[DFT-HSE06] monoclinic CuHg2GaS4 (No. 8): calculated minimum direct band gap = 0.69 eV, calculated band gap with SOC = 0.68 eV, density ρ = 5.92 g cm⁻³, E_compound − E_competing phases = 63 meV/atom
[DFT-HSE06] monoclinic ordered Ta0.5Nb0.5O2 (No. 14): calculated minimum direct band gap = 0.88 eV, calculated band gap with SOC = 0.80 eV, density ρ = 8.04 g cm⁻³, E_compound − E_competing phases = 72 meV/atom
[DFT-HSE06] orthorhombic Ca5Al2Si2N8 (No. 60): calculated minimum direct band gap = 4.01 eV
[DFT-HSE06] tetragonal CuNi2O4 (No. 141): calculated minimum direct band gap = 1.98 eV, density ρ = 6.00 g cm⁻³, E_compound − E_competing phases = 108 meV/atom
[r2SCAN+U] monoclinic NaZn(SO4)F (No. 15): calculated minimum direct band gap = 5.38 eV
[DFT-HSE06] rhombohedral Bi2GeSe4 (No. 160): calculated minimum direct band gap = 0.49 eV
[DFT-HSE06] rhombohedral MgHfO3 (No. 161): calculated minimum direct band gap = 6.97 eV
[DFT-HSE06] monoclinic Cu2SnSe2S (No. 9): calculated minimum direct band gap = 0.31 eV, calculated band gap with SOC = 0.27 eV
[DFT-HSE06] CsAgSe4 (P212121): calculated minimum direct band gap = 2.11 eV, calculated band gap with SOC = 2.05 eV; vs observed: band gap 1.63 eV (optical diffuse reflectance)
[DFT-HSE06] CaZrO3 (R-3): calculated minimum direct band gap = 6.60 eV, calculated band gap with SOC = 6.56 eV, density ρ = 4.37 g cm⁻³, E_compound − E_competing phases = 7 meV/atom; vs observed: CaZrO3 (perovskite type, Pnma): density 4.621 g/cm³ (X-ray cell volume)
[DFT-HSE06] monoclinic CoMoC2O4N2H8 (No. 14): calculated minimum direct band gap = 3.83 eV
[DFT-HSE06] orthorhombic In3PTe3 (No. 31): calculated minimum direct band gap = 0.58 eV, calculated band gap with SOC = 0.52 eV
[DFT-HSE06] PbBiVO5 (P-1): calculated minimum direct band gap = 4.06 eV, calculated band gap with SOC = 3.82 eV
[DFT-HSE06] rhombohedral Ba3Sc4O9 (No. 166): calculated minimum direct band gap = 5.24 eV
[DFT-HSE06] tetragonal CdAl4Sb4S (No. 82): calculated minimum direct band gap = 1.71 eV, calculated band gap with SOC = 1.54 eV
[DFT-HSE06] monoclinic AgAu(CN)4 (No. 13): calculated minimum direct band gap = 4.21 eV
[DFT-HSE06] monoclinic HfVO4 (No. 12): calculated minimum direct band gap = 3.21 eV, density ρ = 6.28 g cm⁻³, E_compound − E_competing phases = 26 meV/atom
[DFT-HSE06] rhombohedral TlNdTe2 (No. 166) (remark: 4f levels left out): calculated minimum direct band gap = 1.82 eV, calculated band gap with SOC = 0.84 eV
[DFT-HSE06] Cs2ZrO3 (Cmcm): calculated minimum direct band gap = 5.42 eV, calculated band gap with SOC = 5.41 eV
[DFT-HSE06] CaY2O4 (Pnma): calculated minimum direct band gap = 5.31 eV
[DFT-HSE06] monoclinic Ga3BN4 (No. 8): calculated minimum direct band gap = 3.67 eV, calculated band gap with SOC = 3.67 eV, density ρ = 5.79 g cm⁻³, E_compound − E_competing phases = 281 meV/atom
[DFT-HSE06] orthorhombic ordered CdTe0.75S0.25 (No. 25): calculated minimum direct band gap = 1.35 eV, calculated band gap with SOC = 1.14 eV
[DFT-HSE06] NaIn2AsSe2 (I-4m2): calculated minimum direct band gap = 1.34 eV, calculated band gap with SOC = 1.23 eV
[DFT-HSE06] Ba9Ge4O (I4/m): calculated minimum direct band gap = 0.54 eV
[DFT-HSE06] stibiocolumbite (NbSbO4): calculated minimum direct band gap = 3.82 eV; vs observed: band gap 3.1 eV (powder)
[DFT-HSE06] normal spinel CoGa2O4: calculated minimum direct band gap = 3.74 eV
[DFT-HSE06] tetragonal Cu4ZrS4 (No. 121): calculated minimum direct band gap = 2.93 eV, calculated band gap with SOC = 2.77 eV
[r2SCANh] ilmenite-type MnSnO3 (R-3): calculated minimum direct band gap = 2.21 eV, calculated band gap with SOC = 2.14 eV, density ρ = 6.16 g cm⁻³, E_compound − E_competing phases = 5 meV/atom
[DFT-HSE06] rhombohedral KDyO2 (No. 166) (remark: 4f levels left out): calculated minimum direct band gap = 5.67 eV
[DFT-HSE06] monoclinic AlNbO4: calculated minimum direct band gap = 5.37 eV
[r2SCAN+U] tetragonal SrCo2Nb2O8 (No. 142): calculated minimum direct band gap = 3.37 eV
[DFT-HSE06] ScInTe3 (Cmc21): calculated minimum direct band gap = 1.38 eV, calculated band gap with SOC = 0.96 eV